DFT results

## ScMg4Hf in P4/mmm
r2SCAN results
modulus of rigidity (G): 36.1 GPa
Young's modulus E: 88.2 GPa
negative ratio of transverse to axial strain: 0.22
ρ_calc: 3.98 g/cm^3
incompressibility K: 52.8 GPa
universal elastic anisotropy index: 1.3

## BaC8 in Fddd
r2SCAN results
modulus of rigidity (G): 90.5 GPa
Young's modulus E: 224 GPa
negative ratio of transverse to axial strain: 0.24
ρ_calc: 3.50 g/cm^3
incompressibility K: 99.4 GPa
universal elastic anisotropy index: 24

## La2Ru2Zn3 in C2/m
r2SCAN results
modulus of rigidity (G): 28.9 GPa
Young's modulus E: 78.1 GPa
negative ratio of transverse to axial strain: 0.35
ρ_calc: 7.98 g/cm^3
incompressibility K: 86.2 GPa
universal elastic anisotropy index: 3.9

## Nb5Pd4As4 in I4/m
r2SCAN results
modulus of rigidity (G): 60.7 GPa
Young's modulus E: 164 GPa
negative ratio of transverse to axial strain: 0.35
ρ_calc: 9.39 g/cm^3
incompressibility K: 180 GPa
universal elastic anisotropy index: 0.23

## BaSrAgBi in F-43m
r2SCAN+rVV10 results
modulus of rigidity (G): 19.8 GPa
Young's modulus E: 49.5 GPa
negative ratio of transverse to axial strain: 0.25
ρ_calc: 6.60 g/cm^3
incompressibility K: 33.4 GPa
universal elastic anisotropy index: 0.11

## BaRuAsF in P4/nmm
r2SCAN results
modulus of rigidity (G): 40.0 GPa
Young's modulus E: 103 GPa
negative ratio of transverse to axial strain: 0.28
ρ_calc: 6.71 g/cm^3
incompressibility K: 77.3 GPa
universal elastic anisotropy index: 0.33

## ScWMoO6 in P-31c
r2SCAN+U results
modulus of rigidity (G): 96.1 GPa
Young's modulus E: 246 GPa
negative ratio of transverse to axial strain: 0.28
ρ_calc: 6.66 g/cm^3
incompressibility K: 175 GPa
universal elastic anisotropy index: 0.57

## TiWAl6 in P4/mmm
r2SCAN results
modulus of rigidity (G): 106 GPa
Young's modulus E: 253 GPa
negative ratio of transverse to axial strain: 0.19
ρ_calc: 5.40 g/cm^3
incompressibility K: 137 GPa
universal elastic anisotropy index: 0.45

## NbVMo3 in Cmcm
r2SCAN results
modulus of rigidity (G): 88.4 GPa
Young's modulus E: 236 GPa
negative ratio of transverse to axial strain: 0.33
ρ_calc: 9.24 g/cm^3
incompressibility K: 238 GPa
universal elastic anisotropy index: 0.71

## Mn2CoRh9 in P4/mmm
r2SCAN results
modulus of rigidity (G): 121 GPa
Young's modulus E: 308 GPa
negative ratio of transverse to axial strain: 0.27
ρ_calc: 11.2 g/cm^3
incompressibility K: 226 GPa
universal elastic anisotropy index: 0.63

## Ti3TaGa2C2 in P3m1
r2SCAN results
modulus of rigidity (G): 122 GPa
Young's modulus E: 295 GPa
negative ratio of transverse to axial strain: 0.20
ρ_calc: 7.39 g/cm^3
incompressibility K: 166 GPa
universal elastic anisotropy index: 0.05

## ScMgCuZn in F-43m
r2SCAN results
modulus of rigidity (G): 46.1 GPa
Young's modulus E: 116 GPa
negative ratio of transverse to axial strain: 0.26
ρ_calc: 4.93 g/cm^3
incompressibility K: 80.6 GPa
universal elastic anisotropy index: 1.3

## filled skutterudite LaOs4P12
r2SCAN results
modulus of rigidity (G): 121 GPa
Young's modulus E: 298 GPa
negative ratio of transverse to axial strain: 0.23
ρ_calc: 7.91 g/cm^3
incompressibility K: 186 GPa
universal elastic anisotropy index: 0.00
experiment: bulk modulus 190 GPa (powder, high-pressure synchrotron XRD)

## K2PbO2 in P-1
r2SCAN results
modulus of rigidity (G): 13.2 GPa
Young's modulus E: 33.5 GPa
negative ratio of transverse to axial strain: 0.27
ρ_calc: 4.69 g/cm^3
incompressibility K: 23.4 GPa
universal elastic anisotropy index: 0.44

## SrAuZn2Ge in I4mm
r2SCAN results
modulus of rigidity (G): 34.7 GPa
Young's modulus E: 89.7 GPa
negative ratio of transverse to axial strain: 0.29
ρ_calc: 7.91 g/cm^3
incompressibility K: 72.3 GPa
universal elastic anisotropy index: 0.35

## In2Si2O7 in C2/m
r2SCAN results
modulus of rigidity (G): 69.0 GPa
Young's modulus E: 182 GPa
negative ratio of transverse to axial strain: 0.32
ρ_calc: 5.01 g/cm^3
incompressibility K: 168 GPa
universal elastic anisotropy index: 0.47
experiment: density 5112 kg/m³

## Ba2InRuO6 in Fm-3m
r2SCAN results
modulus of rigidity (G): 86.5 GPa
Young's modulus E: 219 GPa
negative ratio of transverse to axial strain: 0.27
ρ_calc: 7.02 g/cm^3
incompressibility K: 156 GPa
universal elastic anisotropy index: 0.01

## Y6PtAs2Se3 in C2/m
r2SCAN results
modulus of rigidity (G): 44.3 GPa
Young's modulus E: 111 GPa
negative ratio of transverse to axial strain: 0.26
ρ_calc: 6.30 g/cm^3
incompressibility K: 76.3 GPa
universal elastic anisotropy index: 0.66

## HfRu5Al4 in P4/mmm
r2SCAN results
modulus of rigidity (G): 107 GPa
Young's modulus E: 275 GPa
negative ratio of transverse to axial strain: 0.29
ρ_calc: 9.37 g/cm^3
incompressibility K: 216 GPa
universal elastic anisotropy index: 0.01

## Bi2CuAlS5 in Cmc2_1
r2SCAN results
modulus of rigidity (G): 18.1 GPa
Young's modulus E: 44.7 GPa
negative ratio of transverse to axial strain: 0.23
ρ_calc: 5.59 g/cm^3
incompressibility K: 22.1 GPa
universal elastic anisotropy index: 2.3

## Ca2FeCoB2 in P-4m2
r2SCAN+rVV10 results
modulus of rigidity (G): 35.8 GPa
Young's modulus E: 88.1 GPa
negative ratio of transverse to axial strain: 0.23
ρ_calc: 3.44 g/cm^3
incompressibility K: 49.7 GPa
universal elastic anisotropy index: 2.8

## TiSbS3 in Pnma
r2SCAN+rVV10 results
modulus of rigidity (G): 26.7 GPa
Young's modulus E: 65.5 GPa
negative ratio of transverse to axial strain: 0.22
ρ_calc: 4.16 g/cm^3
incompressibility K: 37.7 GPa
universal elastic anisotropy index: 1.0

## Zr3MnRu4 in P4/mmm
r2SCAN results
modulus of rigidity (G): 88.5 GPa
Young's modulus E: 229 GPa
negative ratio of transverse to axial strain: 0.30
ρ_calc: 9.23 g/cm^3
incompressibility K: 188 GPa
universal elastic anisotropy index: 0.25

## La6RuIr2Au in R3
r2SCAN results
modulus of rigidity (G): 16.6 GPa
Young's modulus E: 44.3 GPa
negative ratio of transverse to axial strain: 0.33
ρ_calc: 8.15 g/cm^3
incompressibility K: 43.9 GPa
universal elastic anisotropy index: 0.39